Within HSE, rhombohedral Ga4B3N7 in R3m is found to have a mass per unit volume of 5.417 g/cm3, a nearest-neighbor distance averaged over all atoms of 1.697 Å, a unit cell dimension a of 2.931 Å, a c of 50.61 Å and an average of the 6 shortest interatomic distances from the B site of 2.040 Å. monoclinic V2TaC2 (vanadium tantalum carbide) in C2/c was studied in r²SCAN, where its mass per unit volume equals 9.154 g/cm3, its nearest-neighbor distance averaged over all atoms equals 2.022 Å, its unit cell dimension a equals 5.212 Å, its lattice parameter b equals 8.759 Å, its c equals 5.217 Å and its cell angle beta (conventional cell) equals 110.8 degrees. Within r²SCAN, rhombohedral Ti3CoS6 (titanium cobalt sulfide) in R3 (R3 ordering, 45% unlike pairs) is found to have a mass per unit volume of 3.778 g/cm3, a nearest-neighbor distance averaged over all atoms of 2.402 Å, a unit cell dimension a of 5.937 Å and a c of 34.12 Å. Within GGA-PBEsol, orthorhombic Mg2BeSSe2 in Imm2 is found to have a mass per unit volume of 3.170 g/cm3, a nearest-neighbor distance averaged over all atoms of 2.365 Å, a unit cell dimension a of 3.851 Å, a lattice parameter b of 3.905 Å, a c of 17.25 Å and an average of the 4 shortest interatomic distances from the Mg site of 2.509 Å. tetragonal intermetallic MoPt2Cd in P4/mmm was studied in r²SCAN, where its mass per unit volume equals 15.45 g/cm3, its nearest-neighbor distance averaged over all atoms equals 2.759 Å, its unit cell dimension a equals 2.816 Å, its c equals 8.114 Å and its average of the 12 shortest interatomic distances from the Mo site equals 2.766 Å. Within r²SCAN, tetragonal Cu5SnGe (copper tin germanide) in P4/mmm is found to have a mass per unit volume of 8.404 g/cm3, a nearest-neighbor distance averaged over all atoms of 2.493 Å, a unit cell dimension a of 4.037 Å, a c of 6.172 Å and an average of the 8 shortest interatomic distances from the Ge site of 2.421 Å. hexagonal Ni2B3 (nickel boride) in P63/mmc was studied in r²SCAN, where its mass per unit volume equals 6.002 g/cm3, its nearest-neighbor distance averaged over all atoms equals 1.938 Å, its unit cell dimension a equals 2.923 Å, its c equals 11.20 Å and its average of the 7 shortest interatomic distances from the Ni site equals 2.068 Å. tetragonal intermetallic Sc2CoIn8 in P4/mmm was studied in r²SCAN, where its mass per unit volume equals 7.474 g/cm3, its nearest-neighbor distance averaged over all atoms equals 2.929 Å, its unit cell dimension a equals 4.480 Å, its c equals 11.82 Å and its average of the 8 shortest interatomic distances from the Co site equals 2.666 Å. Within GGA-PBEsol, tetragonal Ba2SrFeSe6 (barium strontium iron selenide) in I4/m is found to have a mass per unit volume of 5.281 g/cm3, a nearest-neighbor distance averaged over all atoms of 2.739 Å, a unit cell dimension a of 6.820 Å, a c of 12.06 Å and a mean first-shell distance at the Se site of 2.579 Å. Within HSE, rhombohedral RbYbSe2 (rubidium ytterbium selenide) in R-3m (under biaxial strain of -1% in the (0001) plane) is found to have a mass per unit volume of 5.925 g/cm3. orthorhombic Pb2GeMgTe4 in Cmmm was studied in r²SCAN, where its mass per unit volume equals 6.796 g/cm3, its nearest-neighbor distance averaged over all atoms equals 3.125 Å, its unit cell dimension a equals 8.903 Å, its lattice parameter b equals 12.56 Å, its c equals 4.464 Å and its average of the 6 shortest interatomic distances from the Mg site equals 3.129 Å. AlNb2C MAX phase in P63/mmc was studied in r²SCAN, where its mass per unit volume equals 6.412 g/cm3, its nearest-neighbor distance averaged over all atoms equals 2.355 Å, its unit cell dimension a equals 3.104 Å, its c equals 13.96 Å and its average of the 3 shortest interatomic distances from the Nb site equals 2.183 Å. In experiments on it, the density is 6.44 g/cm³ (ceramic) and a = 3.107, c = 13.888 Å (X-ray diffraction). Within r²SCAN, tetragonal intermetallic Mo4Fe in I4/m is found to have a mass per unit volume of 9.706 g/cm3, a nearest-neighbor distance averaged over all atoms of 2.663 Å, a unit cell dimension a of 6.922 Å, a c of 3.140 Å and an average of the 8 shortest interatomic distances from the Fe site of 2.696 Å. rhombohedral Zr3N4 (zirconium nitride) in R-3m was studied in r²SCAN, where its mass per unit volume equals 6.339 g/cm3, its nearest-neighbor distance averaged over all atoms equals 2.152 Å, its unit cell dimension a equals 3.435 Å, its c equals 25.36 Å and its shortest interatomic distance involving Zr equals 2.052 Å. As measured, Zr3N4 (phase not stated) has a density of 5.9 g/cm³. Within r²SCAN, orthorhombic intermetallic Zr3Bi2Ga in Cmcm is found to have a mass per unit volume of 8.805 g/cm3, a nearest-neighbor distance averaged over all atoms of 2.841 Å, a unit cell dimension a of 3.804 Å, a lattice parameter b of 10.64 Å, a c of 14.20 Å and an average of the 7 shortest interatomic distances from the Ga site of 2.866 Å. tetragonal PbCd4Te5 (lead cadmium telluride) in I4/mmm was studied in r²SCAN, where its mass per unit volume equals 7.289 g/cm3, its nearest-neighbor distance averaged over all atoms equals 3.022 Å, its unit cell dimension a equals 4.388 Å, its c equals 30.64 Å and its average of the 6 shortest interatomic distances from the Te site equals 3.090 Å. Within r²SCAN, hexagonal Mo3GaC2 (molybdenum gallium carbide) in P63/mmc is found to have a mass per unit volume of 8.539 g/cm3, a nearest-neighbor distance averaged over all atoms of 2.223 Å, a unit cell dimension a of 3.068 Å, a c of 18.20 Å and a mean first-shell distance at the Mo site of 2.142 Å. Within r²SCAN+rVV10, triclinic C8H6CrSe4 in P-1 is found to have a mass per unit volume of 2.585 g/cm3, a nearest-neighbor distance averaged over all atoms of 1.380 Å, a unit cell dimension a of 7.158 Å, a lattice parameter b of 7.541 Å, a c of 12.15 Å and a mean first-shell distance at the Se site of 1.697 Å. orthorhombic intermetallic CrCo2Zn3 in Cmmm was studied in GGA-PBEsol, where its mass per unit volume equals 8.382 g/cm3, its nearest-neighbor distance averaged over all atoms equals 2.543 Å, its unit cell dimension a equals 3.659 Å, its lattice parameter b equals 10.74 Å, its c equals 3.690 Å and its average of the 12 shortest interatomic distances from the Cr site equals 2.586 Å. PbMgS2 in P3m1 was studied in r²SCAN, where its mass per unit volume equals 4.359 g/cm3, its nearest-neighbor distance averaged over all atoms equals 2.544 Å, its unit cell dimension a equals 4.081 Å, its c equals 7.809 Å and its average of the 4 shortest interatomic distances from the Mg site equals 2.470 Å. Within GGA-PBEsol, LaCeCu2Sn2 in P-6m2 is found to have a mass per unit volume of 7.708 g/cm3, a nearest-neighbor distance averaged over all atoms of 2.808 Å, a unit cell dimension a of 4.530 Å, a c of 15.60 Å and an average of the 3 shortest interatomic distances from the Sn site of 2.627 Å. Within r²SCAN, cubic intermetallic CoAuAgIn in F-43m (remark: not the ground state) is found to have a mass per unit volume of 11.67 g/cm3, a nearest-neighbor distance averaged over all atoms of 2.807 Å, a unit cell dimension a of 6.482 Å and an average of the 8 shortest interatomic distances from the Co site of 2.807 Å. Ba4IrS6 in R-3c was studied in r²SCAN, where its mass per unit volume equals 5.187 g/cm3, its nearest-neighbor distance averaged over all atoms equals 2.699 Å, its unit cell dimension a equals 11.83 Å, its c equals 14.79 Å and its mean first-shell distance at the S site equals 2.454 Å. Within HSE, rhombohedral ordered Cd0.75Mg0.25Se in R3m is found to have a mass per unit volume of 4.963 g/cm3, a nearest-neighbor distance averaged over all atoms of 2.628 Å, a unit cell dimension a of 4.313 Å, a c of 42.20 Å and an average of the 4 shortest interatomic distances from the Mg site of 2.600 Å. Within r²SCAN, IrRu4Ag in P3m1 is found to have a mass per unit volume of 13.71 g/cm3, a nearest-neighbor distance averaged over all atoms of 2.634 Å, a unit cell dimension a of 2.717 Å, a c of 13.34 Å and an average of the 12 shortest interatomic distances from the Ru site of 2.689 Å. Within HSE, rhombohedral ordered PbS0.5Te0.5 in R-3m (R-3m ordering, 38% unlike pairs) is found to have a mass per unit volume of 7.871 g/cm3, a nearest-neighbor distance averaged over all atoms of 3.079 Å, a unit cell dimension a of 4.407 Å and a c of 86.42 Å. orthorhombic Ca2LaInS4 (calcium lanthanum indium sulfide) in Imma (Imma ordering, 62% unlike pairs) was studied in r²SCAN, where its mass per unit volume equals 3.756 g/cm3, its nearest-neighbor distance averaged over all atoms equals 2.873 Å, its unit cell dimension a equals 8.274 Å, its lattice parameter b equals 11.70 Å and its c equals 8.445 Å. orthorhombic intermetallic NbWPtCu in Pmm2 was studied in r²SCAN, where its mass per unit volume equals 14.77 g/cm3, its nearest-neighbor distance averaged over all atoms equals 2.727 Å, its unit cell dimension a equals 2.731 Å, its lattice parameter b equals 4.478 Å, its c equals 4.920 Å and its average of the 12 shortest interatomic distances from the Pt site equals 2.770 Å. Within r²SCAN, tetragonal intermetallic Zr4Ti4Ag3Hg in I4mm is found to have a mass per unit volume of 7.712 g/cm3, a nearest-neighbor distance averaged over all atoms of 2.868 Å, a unit cell dimension a of 4.971 Å, a c of 18.83 Å and an average of the 14 shortest interatomic distances from the Hg site of 3.149 Å. Within r²SCAN, FeIr4In3 in P4/mmm is found to have a mass per unit volume of 15.18 g/cm3, a nearest-neighbor distance averaged over all atoms of 2.735 Å, a unit cell dimension a of 4.276 Å, a c of 6.993 Å and an average of the 8 shortest interatomic distances from the In site of 2.781 Å. Within HSE, MnNiS2O8 in P-3m1 is found to have a mass per unit volume of 3.639 g/cm3, a nearest-neighbor distance averaged over all atoms of 1.587 Å, a unit cell dimension a of 5.074 Å, a c of 6.258 Å and an average of the 4 shortest interatomic distances from the S site of 1.472 Å. Within r²SCAN, tetragonal intermetallic MnAl2 in P4/mmm is found to have a mass per unit volume of 3.705 g/cm3, a nearest-neighbor distance averaged over all atoms of 2.521 Å, a unit cell dimension a of 4.284 Å, a c of 2.659 Å and an average of the 6 shortest interatomic distances from the Al site of 2.567 Å.